First-principles data

1. Ru2CuAl (space group P4/mmm): DFT-HSE06 calculated energy gap 0.00 eV
2. SnTe2 (space group R-3m): DFT (LDA) (remark: doubtful: it includes the strain energy of another functional's geometry) total energy with respect to the pyrite-type structure -38.34 meV/atom
3. LaNi2Ge2 (space group I4/mmm): DFT-r2SCAN calculated energy gap 0.00 eV [observed: band gap 0 eV (a metal, no gap)]
4. CaSbNO2 (space group I4/mcm): PET-OMat-S (machine-learned potential) lowest optical phonon frequency at Γ (imaginary shown as negative) -190.4 cm^-1